DFT results

Calculations on GdWH8 (space group I4mm, no. 107) with r2SCAN yield an atomic volume of 8.7 Å³/atom.

Calculations on TiAs (titanium arsenide) (space group P63/mmc, no. 194) with phonons alone in PBEsol, at 300 K yield an electronic mean free path ℓ at T = 300 K of 8.2 nm.

Calculations on Hg2AsCl (space group Pmma, no. 51) with r2SCAN+D4 yield an electron effective mass m* of 0.11 m_0.

Calculations on RbBeSb (space group C2/m, no. 12) with HSE06 yield a calculated energy band gap of 1.37 eV.

With linear response in PBEsol, we obtain for ScMgZr (space group P4mm) a dimensionless e-ph coupling constant of 0.49.

Calculations on SbAsTe3 (space group P-3m1, no. 164) with optB86b-vdW yield a net magnetization of 0.00 μB per atom.

Calculations on CaTe3 (space group P4/mmm, no. 123) (compare: mixture) with BEEF-vdW yield an energy of formation ΔEf at the BEEF-vdW level of -0.775 eV per atom, a standard deviation σ_BEEF of the formation energy E_f of 0.093 eV per atom, an ensemble uncertainty of the reaction energy for formation from the competing phases of 37 meV/atom and an ensemble fraction with E < E(competing-phase mixture) of 4 %.

With r2SCAN+rVV10, we obtain for wurtzite-derived β-copper gallium oxide an atomic volume of 11.7 Å³/atom. In experiments on CuGaO2 (Pna21), the volume is 11.90 Å³/atom (293 K, diffraction).

Calculations on LiNbO2 (lithium niobite) (space group P63/mmc, no. 194) with r2SCAN yield an electronic contribution to the dielectric constant of 8.26, a lowest optical phonon frequency of 71 1/cm, a highest optical phonon frequency for q → 0 including the nonanalytic term of 733 1/cm and a Li vibrational wavenumber (in phase with its own images) of 351 1/cm.

Calculations on CsAu(IO3)4 (space group P1) with r2SCAN yield an E_f of -0.45 eV per atom.

With HSE06, we obtain for Dy2MgO2Cl4 (space group R-3m, no. 166) (remark: 4f levels left out) a calculated smallest valence-to-conduction band separation at the same k-point of 6.35 eV.

With vdW-DF3-opt2, we obtain for PbBiAsTe (space group P4/mmm, no. 123) a net magnetization of 0.00 μB per atom.

With r2SCAN, we obtain for ThW2SiC (space group Cmcm, no. 63) a mass per unit volume of 12.59 g/cc, an energy above the convex hull of competing phases of -36 meV/atom, a cohesive energy of 7.26 eV per atom and an electronic DOS g(EF) of 0.36 per eV per atom.

With HSE06, we obtain for RbCaLu(CN2)F4 (space group Pnma, no. 62) a calculated energy band gap of 5.61 eV.

Calculations on AtO3H (space group P212121, no. 19) with r2SCAN+D4 yield a net magnetization of 0.00 μB per atom.

Calculations on Pb2CdTeO6 (space group R-3, no. 148) with HSE06 yield a calculated smallest valence-to-conduction band separation at the same k-point of 4.13 eV, a mass per unit volume of 8.82 g/cc and an energy above the convex hull of competing phases of 28 meV/atom. In experiments on Pb2CdTeO6 (monoclinic), the density is 8.932 g/cm³ (calculated from X-ray cell).